formula	space group	case	functional	remark	computed band gap [eV]	experiment
NiS<sub>2</sub>	P2<sub>1</sub>/c	-	r2SCAN+rVV10	doubtful: the gap is so narrow that the bands may be crossed or inverted	0.05	NiS2 (cubic pyrite, Pa-3): band gap 0.3 eV (300 K, optical studies)
Al<sub>3</sub>MgRu<sub>2</sub>	P4/mmm	(101) surface plane, 11.7 Å film	SG4	-	0.00	-
GeMo<sub>3</sub>Si<sub>5</sub>	Imm2	(110) surface plane, 12.2 Å film	r2SCAN+SOC	-	0.00	-
Br<sub>4</sub>CaK<sub>2</sub>	C2/m	(100) surface plane, 12.2 Å film	HSE06 hybrid DFT	-	5.38	-